Calculated properties

* Ba₃ScSn₂O₉ in P-3m1, S substituting for O (next to 2 Sn), substitution level 1/18: DFT-PBEsol substitution energy 2.89 eV
* GeSi₄C₄Sn in Cm, Ga substituting for Ge, substitution level 1/5: hybrid DFT (HSE06) DOS near EF (about ±0.4 eV) 0.076 states/eV per atom
* AlB2-type WB₂: MS2 V/N 8.7 Å3/atom [experiment: volume = 8.03 Å³/atom (diffraction)]
* SrIn₂Bi, (100) surface slab, ≈10-Å-thick layer with the outermost In substituted by Tl, indices in the ordered crystal's lattice basis: DFT-PBEsol E_vac − EF 3.08 eV
* In₆As₅Sb in P-4m2: DFT (LDA) single-crystal elastic constant C33 79.53 GPa, single-crystal elastic constant C44 34.96 GPa, VRH Poisson's ratio 0.299, hardness (Vickers, empirical estimate) 3.988 GPa
* corundum-type In₂S₃, Ti substituting for In, substitution level 1/16: DFT-PBEsol substitution energy -1.56 eV
* PbCdBr₂I₂ in C2/m: PET-MAD-S 1.6+D3(BJ) (machine-learned potential) bulk elastic modulus 15 GPa
* Li₂NbO₃(010) surface in C2/m, t_film = 8.8 Å: r2SCAN+D3(BJ)-ATM surface energy σ 1.97 J m-2
* Hg₃Zn₄Te₇ in P1, B substituting for Zn (site 2 of 4), substitution level 1/8: DFT-PBEsol (remark: doubtful) substitution energy 2.98 eV
* YScO₃ in Imma, Ba substituting for Y, 12.5% Ba doping: hybrid DFT (HSE06) calculated widest band gap in the vicinity of the Fermi level 3.969 eV, calculated HOMO-LUMO gap 1.445 eV, net spin magnetic moment per cell 1 μ_B, maximum atom-resolved spin moment 0.790 μ_B [experiment: YScO3 (phase not stated): band gap = 5.8 eV (film, co-sputtered on Ge)]
* SrYAuSe₃ in Cmcm: PET-OMat-S (machine-learned potential) ΔEf -1.48 eV per atom
* Ca₂AgSi₃ in Fmmm, Pd substituting for Ag, substitution level 1/4: DFT-PBEsol DOS near EF (about ±0.4 eV) 0.265 states/eV per atom
* Sr₂UCu₂S₅(010) surface in C2/m, t_film = 7.8 Å: HSE12 E_vac − E_VBM 4.87 eV
* Hf₂ZrNbS₈ in Pm: HISS+SOC calculated band-gap energy 0.00 eV
* AlAs in P4₂/mnm, Ge substituting for As, substitution level 1/16: hybrid DFT (HSE06) calculated widest band gap in the vicinity of the Fermi level 1.698 eV, calculated HOMO-LUMO gap 0.000 eV [experiment: undoped AlAs (F-43m): band gap = 2.16 eV (approximate)]
* W₂Mo₂S₇Te in Pm, Bi substituting for Mo (next to 5 S and 1 Te), substitution level 1/4: TASK (remark: doubtful) net spin magnetic moment per cell 0.324 μ_B, maximum atom-resolved spin moment 0.193 μ_B